rhombohedral InO3Sc [R32], [1-100]–[0001] shear strain: +2.25% by DFT (PBEsol) => average nearest-neighbour interatomic distance 2.092 angstrom, d_min(In–first shell) 2.114 angstrom, longest center-to-vertex distance in the In coordination polyhedron 2.296 angstrom
Ba3P [P63/mcm], at 4 GPa by MACE-MPA-0 (machine-learned potential) => wavenumber of the lowest-lying optical phonon at the Brillouin zone centre (negative if imaginary) -29.42 cm⁻¹
AlNb2AsS4 [P-3m1] by LAK (remark: doubtful) => electronic DOS in a window of about ±0.2 eV centered on the Fermi energy 0.153 states/eV per atom
monoclinic Al5GaP3Sb3 [Cm] by DFT (LDA) (remark: doubtful: the gap is so narrow that the bands may be crossed or inverted) => theoretical direct band gap 0.022 eV
Ti2CoCu [P4mm] by DFT (PBEsol) => length of lattice vector a 3.024 angstrom, c 5.811 angstrom, ρ_calc 6.817 g/cc, average nearest-neighbour interatomic distance 2.517 angstrom
tetragonal Ba2LiO4Sc [P4/mmm], -1% isotropic strain within the (001) plane by RPBE => electron effective mass 0.54 m_0
Th2Cu [I4/mcm] by DFT (r2SCAN) => wavenumber of the lowest-lying optical phonon at the Brillouin zone centre (negative if imaginary) 27.55 cm⁻¹
hexagonal In [P6/mmm] by RPBE => electronic DOS in a window of about ±0.2 eV centered on the Fermi energy 0.513 states/eV per atom
tetragonal InO4V [I41/a] by DFT (PBEsol) => ε(0) 21.2
orthorhombic Si5Sn [Imm2] by DFT (LDA) => mean atomic volume 21.7 Å³ per atom
orthorhombic ordered Sc0.6Al0.4N [Immm] by hybrid DFT (HSE06) => theoretical bandgap 1.65 eV
2H-CSi [P63mc], wurtzite starting geometry by SCAN => mean atomic volume 10.4 Å³ per atom [lab value: volume = 10.34 Å³/atom (diffraction)]
trigonal Cd2Hg6S5Se3 [P3m1] by Stillinger-Weber (force field) (remark: without LO-TO splitting) => highest Γ-point phonon frequency 358 cm⁻¹
hexagonal CSi3Y5 [P63/mcm], +3.6% strain along the [1-100] axis, no transverse cell relaxation by DFT (PBE) (remark: doubtful: the average over energy may be far from the value at the Fermi level itself, and can even change the other way) => electronic DOS in a window of about ±0.4 eV centered on the Fermi energy 0.580 states/eV per atom
NbPt2Se6 [P-3m1], +5.4% shear strain between [1-100] and [0001] by optB88-vdW => electronic DOS in a window of about ±0.2 eV centered on the Fermi energy 0.367 states/eV per atom
trigonal AlGe2SbTe5 [P3m1], P3m1 ordered phase, 30% dissimilar pairs by DFT (LDA) => theoretical bandgap 0.00 eV
Ac2ZnPb [Fm-3m] by DFT (LDA) => wavenumber of the lowest-lying optical phonon at the Brillouin zone centre (negative if imaginary) 79.38 cm⁻¹
tetragonal O6Sr2TiV [P4/mmm], +1.6% isotropic strain within the (100) plane by MACE-MPA-0 (machine-learned potential) => mean atomic volume 12.4 Å³ per atom
hcp Ru [P63/mmc], -0.75% biaxial strain in the (10-10) plane by DFT (r2SCAN) => mean atomic volume 13.4 Å³ per atom [lab value: unstrained Ru (P63/mmc): volume = 13.55 Å³/atom (diffraction)]
rhombohedral AsGaInSb [R3m], +4.5% strain along the [0001] axis, no transverse cell relaxation by SevenNet-0 (machine-learned potential) => wavenumber of the lowest-lying optical phonon at the Brillouin zone centre (negative if imaginary) 49.89 cm⁻¹
orthorhombic ordered W0.5Mo0.5O3 [Cmm2], +1.5% uniaxial strain parallel to [001] by DFT (r2SCAN) (remark: doubtful) => electron effective mass 0.40 m_0
theta-Ni2Si by DFT (r2SCAN) => ΔEf -0.49 eV/atom [lab value: Ni2Si (Pnma): formation enthalpy = -141 kJ/mol (thermochemical value of Oelsen and Samson-Himmelstjerna)]
GeTiO3 [Amm2] by GW (G0W0@PBE) => theoretical bandgap 3.89 eV
monoclinic AlCu2InO4 [C2/m] by DFT (PBEsol) (remark: without LO-TO splitting) => highest Γ-point phonon frequency 706 cm⁻¹
beta-Sn [I41/amd] by DFT (PBE) (remark: doubtful: it includes the strain energy of another functional's geometry) => ΔE (vs. P63/mmc phase) 15.74 meV/atom
rhombohedral Cd2Pb2S5Sn [R3m] by DFT (LDA) => electron effective mass 0.20 m_0
γ-GeTe, +1% isotropic strain within the (001) plane by r2SCAN+rVV10 => total energy per atom referenced to zero strain 0.991 meV/atom, average of the two in-plane principal stresses (tension taken as positive) 0.645 GPa
orthorhombic Ag3Cd [Pnnm] by DFT (PBEsol) => mean atomic volume 17.3 Å³ per atom
Ge by DFT (PBE) => length of lattice vector a 5.760 angstrom, ρ_calc 5.048 g/cc, average nearest-neighbour interatomic distance 2.494 angstrom [lab value: a = 5.66 Å (diamond), density = 5.35 g/cm³ (diamond, 293 K)]
HfSi3C3Sn [P3m1] by rev-vdW-DF2 (remark: doubtful) => electronic DOS in a window of about ±0.4 eV centered on the Fermi energy 0.285 states/eV per atom
monoclinic Co2O8ReW [P2] by DFT (PBEsol) => electronic DOS in a window of about ±0.4 eV centered on the Fermi energy 0.537 states/eV per atom, spin polarisation of the electronic states near the Fermi level -96.94 %, highest spin moment of any atom 2.347 μB
orthorhombic H4Pb [Cmcm] by DFT (LDA) => ΔEf 0.04 eV/atom